DFT results

According to r2SCAN meta-GGA, anti-K2NiF4-type Ca<sub>4</sub>As<sub>2</sub>O has a bulk modulus of 62 GPa.

According to HSE06 hybrid DFT, RbAg2PS4 (I-42m) has a calculated band gap of 2.27 eV.

According to r2SCAN+rVV10, LiH<sub>6</sub>AsO<sub>6</sub> (Pc, No. 7) has a net moment of 0.00 μB per atom.

At the r2SCAN meta-GGA level, IrNa<sub>2</sub>Cs<sub>2</sub>O<sub>4</sub> (C2/m, No. 12) shows a calculated band gap of 0.89 eV.

At the r2SCAN meta-GGA level, CoMgCu<sub>3</sub>O<sub>6</sub> (C2, No. 5) shows an energy of formation of -1.16 eV per atom.

At the r2SCAN+rVV10 level, ReNdB<sub>2</sub>O<sub>8</sub> (P-1, No. 2) shows an energy of formation of -2.55 eV per atom.

At the r2SCAN+rVV10 level, RbTl3Te4 (I422) shows a net moment of 0.00 μB per atom.

At the r2SCAN meta-GGA level, FeMn<sub>5</sub>Y<sub>3</sub> (Imma, No. 74) shows a volume of 19.6 Å³ per atom.

According to DFT (PBE), Mg<sub>3</sub>Gd (Pm-3m, No. 221) has a density of 3.70 g/cm³, a cohesive energy of 2.12 eV/atom and a states at Fermi level of 1.11 per eV per atom.

At the r2SCAN+U level, Mn<sub>3</sub>Sr<sub>4</sub>O<sub>9</sub> (Imm2, No. 44) shows a volume of 13.2 Å³ per atom.

According to r2SCAN meta-GGA, Ga<sub>7</sub>Y<sub>12</sub> (Im-3, No. 204) has a calculated band gap of 0.00 eV.

In the lab, SnMg2 (Fm-3m) shows a volume of 25.73 Å³/atom (diffraction). At the r2SCAN meta-GGA level, antifluorite SnMg<sub>2</sub> shows a volume of 25.7 Å³ per atom.